First-principles data

## monoclinic In2Se6U3 in C2/m, #12
r2SCAN+rVV10 results
field gradient Vzz (In): -1.50 ×10²¹ V/m²
field gradient's asymmetry (In): 0.12
quadrupole coupling size (In): 28.0 MHz
highest NQR line (In): 4.67 MHz

## TmAgTe2 in P-421m
r2SCAN+rVV10 results
shear modulus: 24.9 GPa
Young's modulus: 64.2 GPa
Poisson ratio: 0.29
density: 7.80 g/cm³
hydrostatic bulk modulus: 50.6 GPa
universal anisotropy index: 0.75
expt.: density = 7.78 g/cm³ (tetragonal, AgGdTe2 type, X-ray)

## tetragonal Cl8CsRbTl2 in I-4, #82
r2SCAN+rVV10 results
calculated least direct gap with spin-orbit coupling: 2.92 eV

## tetragonal FeNiSb2Zr2 in I-42d, #122
r2SCAN results
elastic constant (C11): 277 GPa
elastic constant (C12): 72.1 GPa
elastic constant (C13): 72.7 GPa
elastic constant (C33): 280 GPa
elastic constant (C44): 70.1 GPa
elastic constant (C66): 68.0 GPa

## orthorhombic Li2O6SnTe in Pnn2, #34
GW (G0W0@r2SCAN) results
calculated least direct gap: 5.04 eV
quasiparticle weight at valence top: 0.78
quasiparticle weight at conduction bottom: 0.83
calculated band gap with spin-orbit coupling: 5.05 eV
calculated least direct gap with spin-orbit coupling: 5.05 eV
expt.: band gap = 4.0 eV

## orthorhombic Bi2Eu in Cmcm, #63
r2SCAN+rVV10 results
net moment: 0.0 μB/atom

## monoclinic Ca2Se6Tl3U in C2/m, #12
r2SCAN+rVV10 results
calculated least direct gap: 1.26 eV
calculated band gap with spin-orbit coupling: 1.08 eV

## Sr2Cu3ZnSb4 in P-4m2
r2SCAN results
reflectance (450 nm): 50 %
reflectance (550 nm): 45 %
reflectance (633 nm): 39 %
reflectance (650 nm): 38 %